Compound & Symmetry & Case & Method & Remark & Result & experiment \\
\hline
Ta2VO6 & P42/mnm & - & r²SCAN & - & formation energy per atom -2.97 eV atom⁻¹ & - \\
Zn2GaO2N & Cmc21 & - & r²SCAN & - & energy of the self-trapped hole level above the valence band maximum 0.45 eV; stabilisation energy of the self-trapped hole relative to the delocalised hole 0.076 eV & - \\
LaCuW$_2$O$_8$ & P$\bar{1}$, triclinic & - & DD-r²SCANH with spin-orbit coupling & - & DD-r2SCANH minimum direct gap minus fundamental gap 0.04 eV & - \\
Hf$_4$GaC$_2$ & Cmcm, orthorhombic & (001) slab & r²SCAN & - & surface energy σ 2.17 J m⁻² & - \\
AgMg$_2$GaTe$_4$ & I$\bar{4}$2m, tetragonal & - & r²SCAN & - & formation energy of the most stable exchange antisite pair 0.29 eV & - \\
CaIrZn$_3$ & P4/nmm, tetragonal & neutral calcium vacancy, under calcium-rich conditions & r²SCAN & - & ΔE$_f$ 3.25 eV & - \\
Sr2SnO4 & Cmce & - & HSE06 & - & calculated smallest valence-to-conduction band separation at the same k-point 4.72 eV; calculated electronic band gap E$_g$ with SOC included 4.61 eV & optical gap = 4.6 eV (roughly, at an unstated temperature, by optical absorption) \\
HfRuB$_2$ & Pnma, orthorhombic & (101) slab & r²SCAN & - & surface energy σ 2.79 J m⁻² & - \\
Zn$_2$SiSe$_4$ & I$\bar{4}$, tetragonal & (001) slab & r²SCAN+rVV10 & - & surface energy σ 0.63 J m⁻² & - \\
LaCu$_3$Ru$_4$O$_{12}$ & Im$\bar{3}$, cubic & (100) slab, slab: large & RPBE & - & ΔE_H$_2$O* (RPBE) -0.68 eV; ΔE_NH$_3$* (RPBE) -0.98 eV; difference in adsorption energies ΔΔE_ads(H$_2$O − NH$_3$) at the RPBE level 0.298 eV & - \\
CaV2O6 & C2/m & - & DD-r²SCANH & - & calculated VBM–CBM gap 5.70 eV & - \\
Hg3O(AsO4) & P21/c & - & r²SCAN & no self-trapped carrier was found & self-trapping energy of the electron polaron 0.00 eV; self-trapping energy of a metal- or metalloid-centered electron polaron 0.00 eV & - \\
Cu$_3$SnP$_7$ & P2$_1$/m, monoclinic & - & r²SCAN & - & lightest principal electron mass 0.22 m_e; electron effective mass in the heaviest direction 1.19 m_e; energy separation to the next conduction band at the CBM 0.44 eV; minimum CB to CB+1 separation ΔE$_{min}$ around the CBM 0.30 eV; energy separation between the CBM and the opposite-spin conduction band edge 0.00 eV; minimum eigenvalue of the hole effective-mass tensor 0.31 m_e & - \\
Ag$_2$CdSiS$_4$ & I$\bar{4}$2m, tetragonal & substitutional palladium on the silver site & the study of a defect (r²SCAN, against HSE06's band edges) & - & defect formation enthalpy at mid-gap E$_F$ under the growth conditions most favourable to the defect 1.12 eV & - \\
CrPd$_5$As & P4/mmm, tetragonal & - & r²SCAN & - & maximum local magnetic moment 3.54 Bohr magnetons; magnetization 0.00 T; magnitude of the spin polarization at the Fermi level 0.00 %; lowest energy among non-FM spin configurations, referenced to FM -43 meV per magnetic atom & - \\
BeTe & F-43m & face: (0 0 1) & r²SCAN & - & minimum surface energy among terminations of the (001) plane 0.566 J m⁻² & - \\
Hg(C5H3N6)2·2H2O & P21/c & - & r²SCAN+rVV10 & - & cell volume per atom 10.2 Å3/atom & volume = 10.88 Å³/atom (296 K, diffraction) \\
CaPd$_5$Ge$_2$ & I4/mmm, tetragonal & (001) slab & r²SCAN & - & WF 4.94 eV & - \\
scheelite-type lead tungstate & - & - & HSE06 & - & calculated smallest valence-to-conduction band separation at the same k-point 4.44 eV; calculated electronic band gap E$_g$ with SOC included 4.07 eV & band gap = 4.7 eV (thermoluminescence and photocurrent), optical gap = 3.8 eV (Urbach fit of room-temperature absorption edge) \\
Zr4C3N & R-3m & (01-18) surface & the study of adsorption in BEEF-vdW (on RPBE's structures) & - & Bayesian error estimate σ for the adsorption energy of oxygen (BEEF-vdW) 0.14 eV & - \\
Ag$_2$MgGeSe$_4$ & I$\bar{4}$, tetragonal & - & r²SCAN & - & formation energy per atom -0.55 eV atom⁻¹ & - \\
CuAu-ordered In$_{0.5}$Ga$_{0.5}$Sb & P$\bar{4}$m2, tetragonal & - & r²SCAN+rVV10 & - & formation energy per atom -0.18 eV atom⁻¹ & - \\
GaSi28C3 & I-43m & - & B3LYP & - & calculated VBM–CBM gap 0.00 eV & - \\
calcium zirconate (CaZrO$_3$) & R$\bar{3}$, rhombohedral & - & r²SCAN & - & theoretical density 4.36 g/cm³; decomposition energy ΔE$_d$ (compound minus competing phases) 17 meV per atom; cohesive energy 6.84 eV atom⁻¹ & CaZrO3 (perovskite type, Pnma): density = 4.621 g/cm³ (X-ray cell volume) \\